Calculated properties

Mg2ZnBeTe4 (Pmn21, #31) / r2SCAN+rVV10 / crystal density: 4.52 g/cm³ / E_hull (compound itself excluded from the hull): 36 meV/atom / cohesive energy: 3.13 eV/atom
SrY2Al2Ge2Te3 (R3m, #160) / r2SCAN+rVV10 / magnetic moment per atom: 0.0 μB/atom
ScHfGe (P4/nmm), (001) surface, slab: large / r2SCAN / DFT-r2SCAN adsorption energy of atomic hydrogen: 0.04 eV
Mn3FeCo4 (R-3m, #166) / r2SCAN / crystal density: 8.26 g/cm³ / E_hull (compound itself excluded from the hull): 51 meV/atom / cohesive energy: 4.31 eV/atom / total density of states (TDOS) at EF: 0.67 per eV per atom
Tm5PdGe2 (Cmcm, #63) / r2SCAN (remark: 4f moments left out) / magnetic moment per atom: 0.0 μB/atom
MnSn3O8 (Pmmm), (100) surface / r2SCAN+rVV10 / surface formation energy: 1.5 J/m2
Li2ScInO4 (I-4m2, #119), H in an interstitial position / r2SCAN (remark: may include the filling of a band) / binding energy for single-H insertion: -2.27 eV
Nb3NiIr4 (I4/mmm) / BEEF-vdW / formation energy from the elements: -0.4 eV/atom
Zr3V2MnGe3 (Pmmn, #59) / r2SCAN / rigidity modulus: 81 GPa / Young's modulus (Y): 201 GPa
(01-11)-oriented MgPt2Al2 surface (P-3m1, #164), slab: large / r2SCAN / CO adsorption energy (r2SCAN): -1.16 eV
tsumoite (bismuth monotelluride) / PBEsol / formation energy from the elements: -0.2 eV/atom; vs lab value: formation enthalpy -34 kJ/mol (298 K, EMF of concentration cells)
K28H26O (R3m), neutral K vacancy / r2SCAN+rVV10 (remark: unsure) / vacancy-induced change in total magnetic moment: 0.00 μ_B
(11-20)-oriented kagome CoSn surface / r2SCAN / surface formation energy: 1.3 J/m2
(001)-oriented Ir5Si4 surface (P2/m, #10) / r2SCAN / surface formation energy: 1.7 J/m2
Yb2HfTa2C5 (P2/m, #10) / r2SCAN (remark: the magnetic order is undecided) / largest atomic magnetic moment: 0.36 μ_B / μ0M: 0.00 T / modulus of the electron spin polarization P(EF): 0.00 % / energy change from FM to the most stable non-FM ordering: -1 meV per magnetic atom
(110)-oriented Fe2MnSn surface (P4/mmm, #123) / r2SCAN / work function Φ: 4.0 eV
calcite-type indium orthoborate / r2SCANh / volume: 10 Å³ per atom; vs lab value: volume 10.36 Å³/atom (296 K, diffraction)
GdY6HfSi8O28 (P1, #1) / r2SCAN / formation energy from the elements: -3.4 eV/atom
(114)-oriented Ag2BeSnSe4 surface (I-4, #82) / r2SCAN+rVV10 / surface formation energy: 0.6 J/m2
Si39BC39As (P1, #1) / DD-r2SCANH with spin-orbit coupling / calculated VBM–CBM gap: 3.2 eV
(111)-oriented CdGa4O7 surface (C2/c, #15) / r2SCAN / surface formation energy: 1.2 J/m2
tetragonal lead titanium oxide / HSE06 / calculated VBM–CBM gap: 2.9 eV
CaPoO3 (R-3, #148) / PBE0 / calculated VBM–CBM gap: 4.8 eV
Y2HfN3 (Fddd, #70) / r2SCAN / formation energy from the elements: -2.0 eV/atom